compound	symmetry	case	method	result	measured
Cu3Ru	P4/mmm	-	PET-OMat-S (machine-learned potential)	bulk elastic modulus 173 GPa	-
wurtzite cadmium telluride	-	uniaxial strain ε = -1% along [0001]	PW91	theoretical Eg^dir 0.604 eV	CdTe (P63mc): band gap = 1.47 eV (film, UV-Vis absorption)